- Zn2SnTe2Se2 (P2), at 2 GPa: DFT-PBEsol (remark: without LO-TO splitting) highest Γ-point phonon frequency 221 1/cm
- SiGe (R$\bar{3}$m, no. 166), +1% (11$\bar{2}$0) biaxial strain: PET-OMat-S (machine-learned potential) (remark: without LO-TO splitting) highest Γ-point phonon frequency 468 1/cm [experiment: Si0.5Ge0.5 (diamond-type random alloy, Fd-3m): highest zone-centre phonon 490 cm⁻¹ (film, 300 K, Raman scattering)]
- MgCdZn2S4 (Amm2): PET-OMAD-S (machine-learned potential) (remark: without LO-TO splitting) highest Γ-point phonon frequency 363 1/cm
- Li$_3$NaS$_2$ (P$\bar{4}$m2, no. 115): DFT-PBEsol (remark: without LO-TO splitting) highest Γ-point phonon frequency 436 1/cm
- Zn$_2$CaS$_2$Te (P3m1, no. 156): DFT-PBEsol (remark: without LO-TO splitting) highest Γ-point phonon frequency 322 1/cm
- GaZr$_2$C (R3m, no. 160): PET-MAD-S 1.6 (machine-learned potential) (remark: without LO-TO splitting) highest Γ-point phonon frequency 553 1/cm
- NaHS (P2$_1$/m, no. 11): BEEF-vdW (remark: without LO-TO splitting) highest Γ-point phonon frequency 2606 1/cm
- Cu$_2$AgSbTe$_4$ (I$\bar{4}$2m, no. 121), +1.5% (110) biaxial strain: DFT-r2SCAN (remark: without LO-TO splitting) highest Γ-point phonon frequency 167 1/cm
- TiZrBa$_2$N$_4$ (P4mm, no. 99), +1.2% (001) biaxial strain: DFT-HSE06 (remark: without LO-TO splitting) highest Γ-point phonon frequency 816 1/cm
- Ta4CuGa (I422): PET-OMat-S (machine-learned potential) (remark: without LO-TO splitting) highest Γ-point phonon frequency 277 1/cm
- KTlIn2Cl4 (P2/m), on the lattice of RbTlIn2Cl4: DFT-r2SCAN (remark: without LO-TO splitting) highest Γ-point phonon frequency 145 1/cm
- Hf$_2$Nb$_2$GeSi (P4mm, no. 99): DFT-HSE06 (remark: without LO-TO splitting) highest Γ-point phonon frequency 380 1/cm
- CrZnF$_6$ (R$\bar{3}$, no. 148), uniaxial strain ε = -2.4% along [0001]: HISS (remark: without LO-TO splitting) highest Γ-point phonon frequency 700 1/cm
- AuLaSrSTe$_2$ (Cmcm, no. 63), +1.6% (001) biaxial strain, out-of-plane dimension fixed: DFT-r2SCAN (remark: without LO-TO splitting) highest Γ-point phonon frequency 235 1/cm
- KCsPH (P3m1, no. 156): DFT-PBEsol (remark: without LO-TO splitting) highest Γ-point phonon frequency 2106 1/cm
- CsAlC2O6 (R-3): DFT-r2SCAN (remark: without LO-TO splitting) highest Γ-point phonon frequency 1451 1/cm
- Ta5W (P4/mmm): EAM (force field) (remark: without LO-TO splitting) highest Γ-point phonon frequency 154 1/cm
- AuMoZr$_2$ (Fm$\bar{3}$m, no. 225), same cell size and shape as Ti$_2$MoAu: DFT-HSE06 (remark: without LO-TO splitting) highest Γ-point phonon frequency 244 1/cm
- Hg$_2$AgBTe$_4$ (I$\bar{4}$, no. 82): PET-OMat-S (machine-learned potential) (remark: without LO-TO splitting) highest Γ-point phonon frequency 471 1/cm
- Zn$_2$PBr (I$\bar{4}$2d, no. 122), uniaxial strain ε = -1% along [001]: DFT-PBEsol (remark: without LO-TO splitting) highest Γ-point phonon frequency 409 1/cm
- Mg3Zn2Se2Te3 (R3m), +1% biaxial strain in the (10-10) plane: DFT-r2SCAN (remark: without LO-TO splitting) highest Γ-point phonon frequency 315 1/cm
- SiC (P3m1), -3% uniaxial strain along [11-20]: PET-OMAD-S (machine-learned potential) (remark: without LO-TO splitting) highest Γ-point phonon frequency 923 1/cm [experiment: unstrained SiC (3C (zinc blende), F-43m): highest zone-centre phonon 797.5 cm⁻¹ (292 K, FTIR reflectance)]
- Au$_2$LiCsF$_8$ (Imm2, no. 44): DFT-r2SCAN (remark: without LO-TO splitting) highest Γ-point phonon frequency 615 1/cm
- KInO2 (Pna21): DFT-PBEsol (remark: without LO-TO splitting) highest Γ-point phonon frequency 629 1/cm